Computed values

compound & symmetry & system & method & remark & result & measured \\
\hline
Y3CuSnS7 & P63, #173 & Se_S center (site 1 of 3), substitution level 1/14 & DFT-PBEsol & - & calculated widest gap in the density of states around EF 1.561 eV; calculated electronic gap between occupied and empty levels 1.561 eV & - \\
AgCu2Al & Pmmn & - & DFT-PBEsol & - & incompressibility 138 GPa & - \\
LuPtP(11-20) slab & P-6m2, #187 & film 8.1 angstroms in thickness & HSE12s+SOC & doubtful: it includes the strain energy of another functional's geometry & γ_surf 1.5 J m⁻² & - \\
L12 NbRu3 & Pm-3m & (311) surface, 7.0 Å film & DFT-r2SCAN & - & average nearest-neighbor distance 2.566 angstrom; slab thickness between the outermost nuclei 5.540 angstrom; shortest interatomic distance d_min 2.498 angstrom & - \\
alpha-LiBi & - & - & DFT-PBEsol & - & volume 23 Å^3/atom & - \\
Ti6Ta2Mo & P-3, #147 & neutral Ti_Ta center, 27-atom cell, μi = μi(pure element) & DFT-PBEsol & - & formation energy -0.2 eV & - \\
SrZrGeO5 & C2/c, #15 & Bi_Zr center, substitution level 1/4 & DFT-r2SCAN & - & total magnetic moment per cell 1 μ_B; maximum local spin moment 0.206 μ_B & - \\
Cd5ZnO6(010) slab & C2/m, #12 & film 14.7 angstroms in thickness & DFT-HSE06 & - & calculated electronic band gap 0.7 eV & Cd5ZnO6 (alloy, Fm-3m): optical gap = 2.88 eV (film, optical absorption) \\
La2BiSbO8 & I-4, #82 & - & DFT-PBEsol & - & volume 14 Å^3/atom & - \\
ordered AgAlS0.5Te1.5 & C2, #5 & - & DFT-PBEsol & - & hole eff. mass (directional harmonic avg.) 0.267 m_e; Voigt–Reuss–Hill shear modulus 18.04 GPa; polycrystalline Young's modulus (Hill) 48.67 GPa; highest phonon frequency at q = 0 for the cell used in the calculation 390.6 cm⁻¹; Hill-averaged Poisson ratio 0.349; longitudinal acoustic velocity (polycrystalline average) 3.864 km s⁻¹ & - \\
Zr2RhNiCu2In2 & P-4m2, #115 & neutral In_Ni center, 32-atom cell, μi = μi(pure element) & DFT-PBEsol & - & formation energy 1.2 eV & - \\
Y2PtNiC & P4/mmm, #123 & - & DFT-HSE06 & - & N(E) within ~0.4 eV of EF 0.374 states/eV per atom & - \\
W5MoAlNi & Pmm2, #25 & - & DFT-PBEsol & - & N(E) within ~0.4 eV of EF 0.653 states/eV per atom; Voigt–Reuss–Hill shear modulus 143.8 GPa; polycrystalline Young's modulus (Hill) 368.2 GPa; highest phonon frequency at q = 0 for the cell used in the calculation 355.2 cm⁻¹; W5MoAl2–W5MoNi2 mixing energy (P-4m2 endmembers as reference) 4.529 meV per atom; Hill-averaged Poisson ratio 0.280 & - \\
MgTl2CoF6 & Fm-3m & Pb substituting for Tl, 1 in 6 & DFT-PBEsol & - & N(E) within ~0.4 eV of EF 0.351 states/eV per atom; spin polarization near the Fermi level -99.99 %; total magnetic moment per cell 8 μ_B; maximum local spin moment 2.398 μ_B & - \\
La2Y3ScTe6 & P-1, #2 & neutral Sc_Y center (site 2 of 2), 36-atom cell, μi = μi(pure element) & DFT (LDA) & doubtful: it includes the strain energy of another functional's geometry & formation energy 0.6 eV & - \\
ordered HfSi0.75Ge0.25 & Pm-3m, #221 & - & DFT-r2SCAN & - & volume 19 Å^3/atom & - \\
Pd7Cu4Ga(10-10) slab & P-3m1, #164 & film 3.7 angstroms in thickness & DFT-HSE06 & doubtful: it includes the strain energy of another functional's geometry & γ_surf 1.5 J m⁻² & - \\
ordered PbS0.25Se0.25Te0.5 & Cm, #8 & - & DFT-PBEsol & - & Voigt–Reuss–Hill shear modulus 27.40 GPa; polycrystalline Young's modulus (Hill) 69.30 GPa; Hill-averaged Poisson ratio 0.265; longitudinal acoustic velocity (polycrystalline average) 3.220 km s⁻¹; polycrystalline shear wave velocity 1.821 km s⁻¹ & - \\
BaBi4O6Br2 & I4/mmm, #139 & Cl_O center (next to 2 Bi), substitution level 1/12 & HSE12s & doubtful & N(E) within ~0.4 eV of EF 0.075 states/eV per atom & - \\
Cs2NaScH6 & - & (110) film, ~9 Å thick & mBEEF & - & IP 5.3 eV & - \\
Fe6Co2PdPtNi2 & Cm, #8 & - & DFT-PBEsol & - & density 10.37 g/cm3; average nearest-neighbor distance 2.484 angstrom; a 7.262 angstrom; b-axis lattice constant 7.139 angstrom; lattice parameter c 5.683 angstrom; β (conventional cell) 108.6 deg & - \\
Ti11PbAl4O2 & P4mm, #99 & intermediate pair configuration & DFT-HSE06 & doubtful: it includes the strain energy of another functional's geometry & pair interaction energy (negative = attractive) 0.070 eV & - \\
Mg2Zn3Al2(110) slab & C2/m, #12 & film 11.1 angstroms in thickness & DFT-HSE06 & - & vacuum work function 3.6 eV & - \\
MgZn2O3(10-10) slab & P-3m1, #164 & film 7.8 angstroms in thickness & MACE-MPA-0 (machine-learned potential) & - & γ_surf 1.7 J m⁻² & - \\